{"formula": "hexagonal BN", "case": "[1-100]–[0001] shear strain: +4.5%", "xc": "DD-r²SCANH", "calculated band gap [eV]": 6.70, "experiment": "unstrained BN (hexagonal, P63/mmc): band gap 5.9 eV (direct)"}
{"formula": "ZrGeO4", "sg": "Cmmm, orthorhombic", "xc": "HSE06 hybrid DFT", "calculated band gap [eV]": 3.09}
{"formula": "ordered Ba0.5Sr0.5CaLa2O5", "sg": "I422, tetragonal", "xc": "HISS", "calculated band gap [eV]": 5.17}
{"formula": "Ba2NiCu", "sg": "R3m, rhombohedral", "xc": "r2SCAN meta-GGA", "calculated band gap [eV]": 0.00}
{"formula": "Lu2Si2O7", "sg": "C2/m, monoclinic", "case": "+1.5% isotropic strain within the (100) plane", "xc": "PBEsol+D3(BJ)", "calculated band gap [eV]": 4.69, "experiment": "unstrained Lu2Si2O7 (C2/m): optical gap 7.15 eV (10 K, exciton peak in synchrotron VUV luminescence excitation)"}
{"formula": "ScZrRuCo", "sg": "P4mm", "case": "+1.2% biaxial strain in the (100) plane", "xc": "HSE06 hybrid DFT", "calculated band gap [eV]": 0.00}
{"formula": "NaCuHgSnSSe3", "sg": "P1", "xc": "DFT (PBEsol)", "remark": "doubtful: the gap is so narrow that the bands may be crossed or inverted", "calculated band gap [eV]": 0.02}
{"formula": "NaPSe2", "sg": "R3m, rhombohedral", "xc": "DFT (PBEsol)", "calculated band gap [eV]": 0.22}
{"formula": "AlN", "sg": "F-43m, cubic", "xc": "PBE0", "calculated band gap [eV]": 5.28, "experiment": "band gap 5.4 eV (zincblende, 0 K)"}
{"formula": "Ta2Nb2C3", "sg": "R3m", "xc": "HSE06 hybrid DFT", "calculated band gap [eV]": 0.00}
{"formula": "SrAl2C2", "sg": "P-3m1, trigonal", "case": "-1% isotropic strain within the (0001) plane", "xc": "HSE06 hybrid DFT", "calculated band gap [eV]": 1.11}
{"formula": "Ti4TaRu3Al2", "sg": "P4mm, tetragonal", "xc": "HISS", "calculated band gap [eV]": 0.00}
{"formula": "Pt5Ni", "sg": "Amm2, orthorhombic", "xc": "HSE06 hybrid DFT", "calculated band gap [eV]": 0.00}
{"formula": "ordered Pb2CdS1.5Se1.5", "sg": "C2/m, monoclinic", "xc": "optB88-vdW", "calculated band gap [eV]": 0.60}
{"formula": "CsAgH2I4", "sg": "I422, tetragonal", "case": "cell parameters taken from CsKH2I4", "xc": "HSE06 hybrid DFT", "calculated band gap [eV]": 1.83}
{"formula": "MgIn2Se4", "sg": "I-42m, tetragonal", "xc": "r²SCAN+D3(BJ)", "calculated band gap [eV]": 1.56}
{"formula": "PtSi4C4Sn", "sg": "P3m1, trigonal", "case": "ε_biax = +1.5% in the (11-20) plane, all other strains zero", "xc": "HSE06 hybrid DFT", "calculated band gap [eV]": 0.00}
{"formula": "Zn5S4Te", "sg": "P3m1", "xc": "rev-vdW-DF2", "remark": "doubtful: the gap is so narrow that the bands may be crossed or inverted", "calculated band gap [eV]": 0.04}
{"formula": "BaLa2Pt", "sg": "R3m, rhombohedral", "xc": "BLYP", "calculated band gap [eV]": 0.00}
{"formula": "Zn2PBr", "sg": "I-42d, tetragonal", "case": "-1.5% uniaxial deformation along [001], cell otherwise fixed", "xc": "r2SCAN meta-GGA", "calculated band gap [eV]": 2.37}
{"formula": "Rb2AlF6", "sg": "P-3m1", "xc": "HSE06 hybrid DFT", "calculated band gap [eV]": 0.00}
{"formula": "La3O4I", "sg": "P4/mmm, tetragonal", "xc": "DFT (PBEsol)", "calculated band gap [eV]": 2.94}
{"formula": "Fr2CdTe2", "sg": "Ibam, orthorhombic", "xc": "HSE06 hybrid DFT", "calculated band gap [eV]": 2.37}
{"formula": "ordered Cd0.5Hg0.5S0.5Te0.5", "sg": "R3m, rhombohedral", "case": "ε_biax = -3.6% in the (10-10) plane, all other strains zero", "xc": "HISS", "calculated band gap [eV]": 0.19}